Simulation summary

Q: What does DFT (r2SCAN) give for Ba₂AcBiO₆ in No. 225?
A: The volume is 18.1 Å³ per atom.

Task: estimate the DFT (r2SCAN) result for CsTcP in No. 129.
Answer: volume 26.9 Å³ per atom

Q: What does DFT (r2SCAN) give for UIrO₆ in No. 148?
A: The volume is 14.4 Å³ per atom.

Task: estimate the DFT (r2SCAN) result for TiRu3Os2Al4 in P4/mmm.
Answer: volume 13.6 Å³ per atom

Task: estimate the DFT (r2SCAN) result for LiCrSe₂ in No. 164.
Answer: volume 18.5 Å³ per atom

Q: What does DFT (r2SCAN) give for KLaTiReO₆ in No. 12?
A: The volume is 12.3 Å³ per atom.

Q: What does DFT (r2SCAN) give for RbFeCuAs₂ in No. 119?
A: The volume is 22.7 Å³ per atom.

Q: What does DFT (r2SCAN) give for Sr2PCl in I41/amd?
A: The volume is 29.8 Å³ per atom.

Q: What does DFT (r2SCAN) give for PbSiF₆ in No. 166?
A: The volume is 12.1 Å³ per atom.

Task: estimate the r2SCAN+U result for Mg₂NiO₃ in No. 71.
Answer: volume 9.2 Å³ per atom

Q: What does HSEsol give for Hg₂MoSe₂ in No. 164?
A: The volume is 21.7 Å³ per atom.

Q: What does DFT (r2SCAN) give for LuMn₆GaSn₅ in No. 187?
A: The volume is 18.7 Å³ per atom.

Q: What does DFT (r2SCAN) give for NaReO₄ in No. 141?
A: The volume is 15.4 Å³ per atom.

Task: estimate the DFT (r2SCAN) result for AgSb in No. 194.
Answer: volume 23.8 Å³ per atom

Q: What does DFT (r2SCAN) give for KNaS in No. 129?
A: The volume is 25.8 Å³ per atom.

Task: estimate the hybrid DFT (HSE06) result for CrF2 in P21/c.
Answer: volume 13.4 Å³ per atom
Measurements on it find a volume of 12.96 Å³/atom (diffraction).